Computed values

HfSi (Cmcm)
functional: r²SCAN
spin polarisation of the current, negative for the minority spin: 0.0 %

PdVS2 (P63/mmc)
functional: r²SCAN
formation energy: -0.8 eV per atom

LiSbTe₂ (R3̄m)
functional: r²SCAN
formation energy: -0.5 eV per atom

SbPSO₇ (P1)
functional: r²SCAN
formation energy: -1.7 eV per atom

TlSb(BO₃)₂ (R3̄), window: 120 500
functional: GGA-PBEsol
strongest Raman line between 120 and 500 cm⁻¹: 398 cm⁻¹
scattering efficiency of the strongest Raman line between 120 and 500 cm⁻¹: 599.2 10⁻⁹ per cm and steradian
scattering efficiency of all the Raman lines between 120 and 500 cm⁻¹, longitudinal ones aside: 764.1 10⁻⁹ per cm and steradian
share of the strongest Raman line between 120 and 500 cm⁻¹ in the spectrum's area: 62 %
highest vibration at Γ, without the longitudinal shift: 1219 cm⁻¹

CaZnP₂ (P4/mmm)
functional: r2SCAN, for the best-conducting or the mean polarisation
energy of the lowest plasmon for the best-conducting or the mean polarisation: 15.70 eV

ReAl (P4/nmm)
functional: r2SCAN+rVV10
formation energy: -0.3 eV per atom

URe₃C (Pm3̄m)
functional: r²SCAN
formation energy: 0.0 eV per atom

WAl₃B₈ (Fmmm)
functional: r²SCAN
volume: 8 Å³ per atom

half-Heusler MgCuSb (F4̄3m)
functional: r²SCAN
volume: 20 Å³ per atom
measured: volume 19.55 Å³/atom (diffraction)

LaPdHg (P-62m)
functional: isotropic Eliashberg theory in PBEsol
superconducting temperature by isotropic Eliashberg theory: 0.5 K

Hg₆(PF₆)Te₄F₃ (I4/m)
functional: r2SCAN with independent particles and HSE06's gap
electronic permittivity by independent particles: 5.10
Abbe number: 9.4
spread of the onset of absorption between polarisations: 0.36 eV
limiting solar efficiency of a film 500 nm thick: 1.8 %
absorption coefficient at 589 nm: 0.00 per μm